{"compound": "CoPt2Pd5", "space_group": "I4/mmm", "system": "no spin", "method": "DFT-r2SCAN", "unit-cell edge length a [Å]": 3.882, "c-axis lattice parameter [Å]": 15.38, "ρ_calc [g/cc]": 14.06, "average nearest-neighbour interatomic distance [Å]": 2.693}
{"compound": "Rb2Al2As2O", "space_group": "C2/m", "method": "DFT-PBEsol", "remark": "without LO-TO splitting", "highest optical phonon frequency at Γ [1/cm]": 812}
{"compound": "Ca₂Ni₂Cu", "space_group": "Immm, no. 71", "method": "AM05", "remark": "doubtful: it includes the strain energy of another functional's geometry", "formation enthalpy [eV atom⁻¹]": -0.10}
{"compound": "K2MgCl2Br2", "space_group": "I4/mmm", "method": "vdW-DF-cx", "reciprocal of the direction-averaged inverse hole effective mass [m₀]": 1.808}
{"compound": "Pb₂CdSSe₂", "space_group": "I4mm, no. 107", "method": "DFT (LDA)", "density of states within about 0.2 eV of the Fermi energy [states/eV per atom]": 0.080}
{"compound": "Rb₂AgRuF₆", "space_group": "Fm-3m, no. 225", "method": "DFT-r2SCAN", "formation enthalpy [eV atom⁻¹]": -2.24}
{"compound": "Li₆Ba₄TaNbN₈", "space_group": "C2, no. 5", "method": "LC-ωPBE", "calculated direct band gap [eV]": 8.734, "median energy of optical transitions [eV]": 12.39}
{"compound": "MgPb₃Se₂Te₂", "space_group": "Cmmm, no. 65", "method": "optB88-vdW", "reciprocal of the direction-averaged inverse hole effective mass [m₀]": 0.123}
{"compound": "HfTi₄C₅", "space_group": "R-3m, no. 166", "system": "-3% axial strain in the [11-20] direction", "method": "DFT-PBEsol", "mean atomic volume [Å3/atom]": 10.2}
{"compound": "G-phase MnAl₁₂", "system": "under 20 GPa pressure", "method": "DFT-HSE06", "calculated VBM–CBM gap [eV]": 0.00}
{"compound": "TaNi3", "space_group": "Pmmn", "experiment": "a = 4.24, b = 5.1, c = 4.52 Å (diffraction, on the paper's own axes)", "method": "DFT-r2SCAN", "unit-cell edge length a [Å]": 4.206, "b [Å]": 5.060, "c-axis lattice parameter [Å]": 4.507, "ρ_calc [g/cc]": 12.36, "average nearest-neighbour interatomic distance [Å]": 2.504}
{"compound": "BaCa₅O₆", "space_group": "C2/m, no. 12", "system": "+3% (001) biaxial strain, out-of-plane dimension fixed", "method": "DFT-PBEsol", "remark": "doubtful", "electron band mass [m₀]": 0.56}
{"compound": "AuVO2", "space_group": "R-3m", "system": "at 15 GPa", "method": "PET-MAD-S 1.6 (machine-learned potential)", "mean atomic volume [Å3/atom]": 10.8}
{"compound": "YB₂C", "space_group": "Pmma, no. 51", "method": "PET-OMat-S (machine-learned potential)", "formation enthalpy [eV atom⁻¹]": -0.50}
{"compound": "Ca₄Cu₈GaGeAs₆", "space_group": "I-42m, no. 121", "method": "PET-OMAD-S (machine-learned potential)", "bulk elastic modulus [GPa]": 81}
{"compound": "cubic calcium metasilicate perovskite", "system": "biaxial ε_∥ = -2.25%, (001) plane", "method": "rigid-ion Morse (force field)", "strain energy per atom [meV atom⁻¹]": 7.843, "⟨σ_∥⟩ (tension positive) [GPa]": -5.986}
{"compound": "In₂Au₄SbBi", "space_group": "Fmmm, no. 69", "method": "DFT-HSE06", "remark": "doubtful: it includes the strain energy of another functional's geometry", "formation enthalpy [eV atom⁻¹]": -0.06}
{"compound": "Mg₆SnSSe₆", "space_group": "R3m, no. 160", "method": "SevenNet-0 (machine-learned potential)", "bulk elastic modulus [GPa]": 62}
{"compound": "NiO", "space_group": "R3m", "experiment": "NiO (bunsenite, Fm-3m): density = 6.898 g/cm³ (298 K)", "method": "DFT-r2SCAN", "remark": "doubtful: two programs disagree under PBEsol", "ρ_calc [g/cc]": 5.614, "c-axis lattice parameter [Å]": 24.67}
{"compound": "Zr₆GaP₂", "space_group": "P-62m, no. 189", "system": "biaxial ε_∥ = +1.5%, (0001) plane", "method": "PET-OMat-S (machine-learned potential)", "mean atomic volume [Å3/atom]": 19.6}
{"compound": "TiTaO₄", "space_group": "Pnc2, no. 30", "method": "SevenNet-0 (machine-learned potential)", "mean atomic volume [Å3/atom]": 11.4}
{"compound": "LiGeBiSe₃", "space_group": "P3m1, no. 156", "method": "DFT (LDA)", "remark": "doubtful", "ε_s": 83.4}
{"compound": "AuZnAs", "space_group": "P6₃mc, no. 186", "method": "DFT-HSE06", "calculated VBM–CBM gap [eV]": 0.00}
{"compound": "WCo₂Cu", "space_group": "I4/mmm, no. 139", "method": "DFT-PBEsol", "formation enthalpy [eV atom⁻¹]": 0.02}
{"compound": "YCoAlGa", "space_group": "Cmc21", "method": "PET-OMat-S (machine-learned potential)", "formation enthalpy [eV atom⁻¹]": -0.54}
{"compound": "NbCu₂", "space_group": "P6/mmm, no. 191", "method": "PBEsol+DMFT", "largest lasting magnetic moment of any d shell in the paramagnetic regime [μB]": 0.070, "largest instantaneous d-shell magnetic moment [μB]": 1.757, "quasiparticle mass enhancement": 1.094}
{"compound": "HfCrRuAl", "space_group": "F-43m, no. 216", "system": "+2.4% (111) biaxial strain, out-of-plane dimension fixed", "method": "r2SCANh", "maximum local spin moment [μB]": 3.488}
{"compound": "Ba2Lu2O5", "space_group": "P4/mmm", "method": "DFT-PBEsol", "reciprocal of the direction-averaged inverse hole effective mass [m₀]": 1.532, "polycrystalline shear modulus in the Voigt-Reuss-Hill approximation [GPa]": 25.70, "VRH-averaged elastic modulus E [GPa]": 71.28, "C11 [GPa]": 151.1, "C12 [GPa]": 147.0}
{"compound": "HgCu₈", "space_group": "I4/mmm, no. 139", "method": "SevenNet-l3i5 (machine-learned potential)", "C44 [GPa]": 45.14, "Poisson's ratio from the Hill-averaged bulk and shear moduli": 0.397, "longitudinal sound speed in the polycrystalline material [km s⁻¹]": 4.050, "aggregate shear-wave velocity V_S [km s⁻¹]": 1.673, "θ_D from the mean sound velocity [K]": 240.0}
{"compound": "Mg2GdPd", "space_group": "I4/mmm", "method": "HSE12s", "calculated VBM–CBM gap [eV]": 0.00}
{"compound": "CF₅NS₂", "space_group": "P-1, no. 2", "system": "under 1.5 GPa pressure", "experiment": "CF5NS2 (P-1) at ambient pressure: volume = 15.72 Å³/atom (diffraction)", "method": "HSE06+D3", "mean atomic volume [Å3/atom]": 13.8}
{"compound": "AgZn₅", "space_group": "Cmmm, no. 65", "system": "biaxial ε_∥ = +1.2%, (001) plane", "method": "DFT-r2SCAN", "first-shell Zn bond distance (max.) [Å]": 2.839, "strain component in the direction normal to (001) [%]": -1.204}